Calculated properties

[r²SCAN] 15R-zinc sulfide (space group R3m, no. 160), biaxial ε∥ = +4.5%, (0001) plane: volume = 20.8 Å³/atom [measured: unstrained ZnS (15-layer polytype, R3m): volume 19.85 Å³/atom (diffraction)]
[PET-MAD-S 1.6 (machine-learned potential)] Si (space group Ia-3), -1.6% biaxial strain in the (001) plane: volume = 17.9 Å³/atom [measured: unstrained Si (Ia-3): volume 18.26 Å³/atom (diffraction)]
[HSE] orthorhombic C4Ta3Ti (space group Pmmm, no. 47): volume = 10.8 Å³/atom
[BEEF-vdW] trigonal zinc oxide (ZnO) (space group P3m1, no. 156): volume = 12.6 Å³/atom [measured: ZnO (P63mc): volume 11.90 Å³/atom (293 K, diffraction)]
[MS-B86bl] hexagonal titanium nitride (TiN) (space group P6_3/mmc, no. 194): volume = 11.3 Å³/atom [measured: TiN (Fm-3m): volume 9.49 Å³/atom (diffraction)]
[GGA-PBEsol] orthorhombic Ca2GeSe4 (space group Ama2, no. 40): volume = 25.6 Å³/atom
[HSE] tetragonal AgBa2LuO4 (space group P4/mmm, no. 123): volume = 19.6 Å³/atom
[HSE] GdOF (space group R-3m): volume = 13.9 Å³/atom
[HSE12s] orthorhombic O2PbTiZr (space group Cmcm, no. 63) (remark: doubtful: the cell isn't fully relaxed): volume = 15.9 Å³/atom
[N12] hexagonal IrLu (space group P6_3/mmc, no. 194): volume = 21.3 Å³/atom [measured: IrLu (Pm-3m): volume 18.50 Å³/atom (diffraction)]
[GGA-PBEsol] rhombohedral ruthenium monosilicide (RuSi) (space group R-3m, no. 166): volume = 12.3 Å³/atom
[r2SCAN+SOC] monoclinic AlHf2N (space group C2/m, no. 12): volume = 15.7 Å³/atom